Computed values

[r2SCAN] Ag2GeSiTe4 [C2]: cell volume per atom = 32.3 Å3/atom
[TM] trigonal Hg3Pb2S6Sn [P3m1]: cell volume per atom = 22.9 Å3/atom
[mBEEF] orthorhombic NiPt2Zn [Pmmm], spin-unpolarized: cell volume per atom = 13.3 Å3/atom
[MACE-MPA-0 (machine-learned potential)] Ti2Rh2Co2ZnAl [P-4m2]: cell volume per atom = 13.4 Å3/atom
[r2SCAN] NbIr2Al [Fm-3m]: cell volume per atom = 15.3 Å3/atom
[MACE-MPA-0+D3(BJ) (machine-learned potential)] CS2 [Pbcn]: cell volume per atom = 25.8 Å3/atom
[PET-OMat-S (machine-learned potential)] tetragonal P5ScY4 [I4/m]: cell volume per atom = 22.0 Å3/atom
[PBEsol] VPd3 [P63/mmc], +0.75% biaxial strain in the (0001) plane: cell volume per atom = 14.2 Å3/atom; vs expt.: unstrained VPd3 (I4/mmm): volume 14.34 Å³/atom (diffraction)
[r2SCAN] tetragonal AsPd5Pt [P4/mmm]: cell volume per atom = 15.7 Å3/atom
[HSE06] monoclinic Rb2S4SbSc [P2/m]: cell volume per atom = 25.9 Å3/atom
[AM05] Ag2CuAu2 [I4mm]: cell volume per atom = 15.7 Å3/atom
[r2SCAN] orthorhombic N2Sn3Ta2Zr3 [Fmmm]: cell volume per atom = 18.3 Å3/atom
[PET-MAD-S 1.6 (machine-learned potential)] trigonal CaS3Sn2 [P-3m1]: cell volume per atom = 24.5 Å3/atom
[rSCAN] SnP2 [Pa-3]: cell volume per atom = 21.1 Å3/atom
[MACE-MPA-0 (machine-learned potential)] orthorhombic HfPbRh [Pnma], +0.75% strain applied along the [100] axis: cell volume per atom = 20.8 Å3/atom
[GFN1-xTB (tight binding)] Ti6O [P-31c], +2.4% biaxial strain in the (10-10) plane: cell volume per atom = 16.2 Å3/atom; vs expt.: unstrained Ti6O (P-31c): volume 15.49 Å³/atom (diffraction)